(110) SrAg$_2$GeS$_4$ surface (Pmn2$_1$), thickness t = 10.6 Å
functional: hybrid DFT (HSE06)
calculated bandgap energy: 2.63 eV
experiment: bulk SrAg2GeS4 (tetragonal Ag2BaGeS4 type, I-42m): band gap 1.73 eV (powder, diffuse reflectance)

SrMgCu$_2$ (P6$_3$/mmc), neutral copper-on-magnesium antisite defect (Cu$_{\mathrm{Mg}}$), 32-atom simulation cell
functional: DFT (r2SCAN)
mean outward NN displacement Δr around the defect: -0.115 Å
largest atomic shift in the host crystal: 0.115 Å

(100) vanadium monoxide surface (P4/nmm), thickness t = 4.2 Å
functional: DFT (r2SCAN)
density of states within about 0.2 eV of the Fermi energy: 0.858 states/eV per atom

bismuth niobate (P$\bar{1}$), antimony-on-bismuth substitution (Sb$_{\mathrm{Bi}}$) (6-fold site), 1 out of 4
functional: SevenNet-l3i5 (machine-learned potential)
energy of substitution: 0.09 eV